First-principles data

B<sub>2</sub>CRh<sub>2</sub>Y (100) (space group I4/mmm), 3.7 Å film; r2SCAN meta-GGA; density of electronic states g(E) within roughly 0.2 eV on either side of the Fermi level 0.369 states/eV per atom
InPtTh (10-10) (space group P-62m), 19.5 Å film; r2SCAN meta-GGA; computed E<sub>gap</sub> 0.00 eV
C<sub>5</sub>CrMo<sub>3</sub>W (space group Amm2), Co on the Cr site, 1 in 5; vdW-DF-C09; density of electronic states g(E) within roughly 0.4 eV on either side of the Fermi level 0.277 states/eV per atom
CaMn4Ge6 (space group I-42m), (001) surface, 8.7 Å film; PBEsol+DMFT; largest screened d-shell local moment in the paramagnetic phase 2.154 μB; largest equal-time local magnetic moment of any d shell 2.748 μB
NaFeP (space group P4/nmm), (101) surface, 9.8 Å film; HSE06 hybrid DFT; density of electronic states g(E) within roughly 0.2 eV on either side of the Fermi level 0.155 states/eV per atom; spin polarization around the Fermi energy 29.81 %; largest local magnetic moment (spin contribution) 3.184 μB
Ir2CoAl (space group P3m1), (11-20) surface, 8.1 Å film; r2SCAN meta-GGA (remark: doubtful); vacuum work function 4.58 eV
Mg<sub>2</sub>RhSr (space group Cmcm), Ca on the Mg site, 1 in 16; HSEsol; density of electronic states g(E) within roughly 0.4 eV on either side of the Fermi level 0.417 states/eV per atom
CaZnSi (space group P63/mmc), (11-20) surface, 6.3 Å film; r2SCAN meta-GGA; average nearest-neighbour interatomic distance 2.583 Å; slab thickness d between the centres of the outermost atoms 4.517 Å; closest atom–atom distance 2.335 Å
AgAu<sub>3</sub> (100) (space group I4/mmm), 4.1 Å film; mBEEF (remark: doubtful); vacuum work function 5.08 eV
Rh2NiAl (space group Fm-3m), (110) surface, 8.3 Å film; HISS (remark: doubtful: it includes the strain energy of another functional's geometry); γ<sub>surf</sub> 1.66 J/m^2
Li<sub>2</sub>N<sub>2</sub>U (space group P-3m1); r2SCAN meta-GGA; density of electronic states g(E) within roughly 0.4 eV on either side of the Fermi level 0.387 states/eV per atom; spin polarization around the Fermi energy 96.25 %; largest local magnetic moment (spin contribution) 1.970 μB
Rh<sub>3</sub>Sn<sub>7</sub> (space group Im-3m), neutral vacant Sn site (4-fold site), 40-atom cell, Rh-rich; DFT (PBEsol) (remark: doubtful); formation energy 0.46 eV
AuBa<sub>2</sub>Mg (space group P4/mmm); HSE06 hybrid DFT (remark: doubtful); average electron speed at the Fermi level 4.265 10⁵ m/s
CGe<sub>2</sub>Si<sub>3</sub>Sn<sub>2</sub> (space group Pm); DFT (PBEsol); atomic volume 21.0 Å^3/atom
CaGeP<sub>2</sub>Sn (space group R3m); LAK; optical transition energy (median) 2.863 eV
Fe<sub>2</sub>Ge<sub>2</sub>Th (101) (space group I4/mmm), 7.5 Å film; HSE03 (remark: doubtful: it includes the strain energy of another functional's geometry); γ<sub>surf</sub> 2.13 J/m^2
AgAs<sub>2</sub>Rb<sub>5</sub> (space group R-3m); PET-OMat-S (machine-learned potential); bulk modulus 14 GPa
TiIr2In (space group I4/mmm); HSE06 hybrid DFT; formation enthalpy -0.76 eV per atom
HgSe (space group Cmc21); MACE-MPA-0 (machine-learned potential); atomic volume 31.1 Å^3/atom [observed: HgSe (F-43m): volume 28.07 Å³/atom (diffraction)]
LaSe<sub>2</sub> (space group P2<sub>1</sub>/c), Bi on the Se site (next to 1 Se), 1 in 16; AM05 (remark: doubtful); total spin moment per cell 0.110 μB; largest local magnetic moment (spin contribution) 0.021 μB
As<sub>8</sub>CaNi<sub>2</sub>Pd<sub>2</sub>Sr<sub>3</sub> (space group Cm); r2SCAN meta-GGA; D<sub>calc</sub> 6.148 g/cm3; average nearest-neighbour interatomic distance 2.630 Å; a 8.855 Å; b lattice parameter 9.048 Å; c-axis lattice parameter 8.599 Å; conventional unit-cell parameter β 104.9 deg
AuFe<sub>2</sub>Pt, (110) thin film, about 8 Å thick, with Ag for the outermost Au; v2-sregTM; vacuum work function 4.74 eV
AgAl<sub>3</sub>Co<sub>3</sub>Ir (space group P4mm); PBEsol+DMFT; largest screened d-shell local moment in the paramagnetic phase 1.133 μB; largest equal-time local magnetic moment of any d shell 1.695 μB; quasiparticle mass enhancement 2.726
C<sub>4</sub>In<sub>2</sub>PbSnTa<sub>8</sub> (space group Imm2); DFT (PBEsol); atomic volume 15.5 Å^3/atom